DFT results

Compound & Symmetry & Case & Method & Remark & Result & experiment \\
\hline
tetragonal iron(II) oxide (FeO) & P4$_{2}$/mmc, #131 & on the lattice of CuO & PBE+U & - & largest atomic spin magnetic moment 3.765 Bohr magnetons & FeO (Fm-3m): ordered moment = 4.03 μB (for Fe, for the composition Fe₀.₉₉O, at 8 K, by neutron diffraction, on a powder) \\
trigonal PtSnSe$_{4}$ & P$\bar{3}$m1, #164 & +1% uniaxial strain along [11-20] & PBE+D3(BJ) & - & mean transverse strain ε$_{trans}$ -0.459 % & - \\
orthorhombic Ni$_{3}$Mn$_{2}$CrP$_{3}$ & Amm2, #38 & -3% biaxial strain in the (010) plane & PBEsol & - & density of states N(E) averaged over approximately E$_{F}$ ± 0.2 eV 0.826 states/eV per atom; electron spin polarization in an energy window around E$_{F}$ -19.98 %; largest atomic spin magnetic moment 2.281 Bohr magnetons; elastic strain energy 19.85 meV per atom; avg. in-plane stress (+ = tension) -9.595 GPa & - \\
tetragonal V$_{2}$AgLaO$_{6}$ & P4/mmm, #123 & at 2 GPa & PBE & doubtful & electron spin polarization in an energy window around E$_{F}$ 78.56 % & - \\